Task: estimate the PBE+D3(BJ) result for Mo4SSe7 (P3m1).
Answer: lattice parameter a 3.261 Å, length of lattice vector c 25.29 Å, D_calc 6.906 g/cm³, mean nearest-neighbor separation 2.507 Å, min. Mo–1NN distance 2.416 Å and distance from molybdenum to the furthest atom in its first coordination sphere 2.533 Å

Task: estimate the vdW-DF-cx result for monoclinic VTaO5 (P2/m).
Answer: atomic volume 12.5 Å3/atom
As measured, VTaO5 (Pnma) has a volume of 16.19 Å³/atom (diffraction).

Task: estimate the GGA-PBE result for monoclinic CuNa2Ge2O6 (P21/c).
Answer: atomic volume 14.9 Å3/atom

Q: What does mBJ give for rutile ZnF2 (P42/mnm) (+0.8% uniaxial strain along [100])?
A: The calculated bandgap is 6.58 eV.
Experiment gives unstrained ZnF2 (P42/mnm) a band gap of 7.0 eV.

Q: What does r²SCAN+rVV10 give for B2 AlNi (Pm-3m) (-1% axial strain in the [110] direction)?
A: The average DOS within approximately ±0.2 eV of the Fermi level is 0.412 states/eV per atom and the mean Fermi velocity ⟨v_F⟩ is 7.087 10⁵ m/s.

Q: What does GGA-PBEsol give for BaCa3O4 (C2/m)?
A: The lowest zone-center optical phonon frequency (negative if imaginary) is 95.30 cm⁻¹.

Task: estimate the GGA-PBE result for orthorhombic AlCu2B2 (Cmmm).
Answer: formation energy 0.18 eV atom⁻¹

Q: What does r²SCAN give for monoclinic NbLaO4 (P2/c) (fixed YNbO4 cell)?
A: The Hill shear modulus is 72.12 GPa, the VRH-averaged elastic modulus E is 195.8 GPa, the Hill-averaged Poisson ratio is 0.357, the aggregate compressional wave velocity V_P is 6.958 km s⁻¹ and the transverse wave speed c_T in a polycrystalline solid is 3.281 km s⁻¹.

Task: estimate the SCAN result for monoclinic FeCd2AgO4 (P2/m) (remark: doubtful: it includes the strain energy of another functional's geometry).
Answer: formation energy -1.02 eV atom⁻¹

Q: What does GGA-PBEsol give for hexagonal ZnS (P63/mmc)?
A: The atomic volume is 16.0 Å3/atom.
As measured, ZnS (8-layer polytype, P63mc) has a volume of 19.71 Å³/atom (diffraction).

Q: What does vdW-DF2 give for orthorhombic Hf2NS (Pmm2)?
A: The atomic volume is 15.8 Å3/atom.

Q: What does PBE+D3(BJ) give for trigonal SnVS4 (P3m1) (-1% (0001) biaxial strain)?
A: The lattice parameter a is 3.436 Å, the length of lattice vector c is 11.49 Å, the D_calc is 4.212 g/cm³, the mean nearest-neighbor separation is 2.460 Å, the min. V–1NN distance is 2.396 Å and the distance from vanadium to the furthest atom in its first coordination sphere is 2.402 Å.

Task: estimate the GGA-PBEsol result for GeSc2SeTe3 (Imm2) (+1.5% uniaxial strain along [001]) (remark: doubtful: the gap is so narrow that the bands may be crossed or inverted).
Answer: calculated bandgap 0.10 eV

Q: What does HSE06@PBE give for Rb2SiF6 (Fm-3m) (-1% uniaxial strain along [111])?
A: The calculated bandgap is 9.60 eV.

Q: What does optB86b-vdW give for Pb3SnO (Pm-3m) (remark: doubtful)?
A: The average DOS within approximately ±0.2 eV of the Fermi level is 0.212 states/eV per atom.

Task: estimate the r²SCAN result for rhombohedral FeBiO3 (R3m).
Answer: total magnetic moment per atom 0.00 Bohr magnetons per atom
As measured, FeBiO3 (perovskite) has a saturation moment per atom of 0.01 μB (in a saturating field, 5 K, weak ferromagnetism of canted antiferromagnet, epitaxial film, SQUID magnetometry).

Q: What does rigid-ion Morse (force field) give for ZrGeO4 (R-3m)?
A: The C44 is 13.05 GPa, the Hill-averaged Poisson ratio is 0.424, the aggregate compressional wave velocity V_P is 7.203 km s⁻¹, the transverse wave speed c_T in a polycrystalline solid is 2.616 km s⁻¹ and the elastic Debye temperature θ_D is 296.3 K.

Task: estimate the GGA-PBEsol result for diamond-cubic Ge.
Answer: Hill-averaged Poisson ratio 0.212, empirically predicted hardness H_V 7.236 GPa, aggregate compressional wave velocity V_P 4.985 km s⁻¹, transverse wave speed c_T in a polycrystalline solid 3.012 km s⁻¹ and elastic Debye temperature θ_D 349.4 K
In the lab, it shows a Poisson's ratio of 0.28, a microindentation hardness of 800 kgf/mm² (single crystal), a longitudinal speed of sound of 5400 m/s (low frequency), a transverse speed of sound of 3.2 km/s (cubic) and a Debye temperature of 370 K (diamond).

Task: estimate the PBE+D3(BJ) result for CuO (P42/mmc) (+2% biaxial strain in the (001) plane).
Answer: average DOS within approximately ±0.2 eV of the Fermi level 0.554 states/eV per atom and mean Fermi velocity ⟨v_F⟩ 2.981 10⁵ m/s

Task: estimate the GGA-PBE result for AuCdSn2 (P-6m2) (+1.2% uniaxial strain along [11-20]).
Answer: calculated bandgap 0.00 eV

Q: What does MACE-MPA-0 (machine-learned potential) give for rhombohedral AlYO3 (R3m)?
A: The C11 is 344.4 GPa, the C12 is 87.08 GPa, the C13 is 38.55 GPa, the C33 is 175.9 GPa and the C44 is -24.95 GPa.

Task: estimate the GGA-PBE result for Ga3PO7 (R3m) (+2% biaxial strain in the (0001) plane).
Answer: hole effective mass (harmonic mean over directions) 3.040 m_0

Task: estimate the LDA result for orthorhombic ordered Si0.5Ge0.5 (Pmm2) (remark: doubtful: the gap is so narrow that the bands may be inverted).
Answer: average electron effective mass 0.32 m_0

Task: estimate the GGA-PBEsol result for monoclinic ordered Ge0.5Si0.5O2 (P21/c) (+1% axial strain in the [001] direction).
Answer: hole effective mass (harmonic mean over directions) 1.256 m_0, strain energy 0.766 meV atom⁻¹ and axial stress under uniaxial loading (tensile positive) 2.760 GPa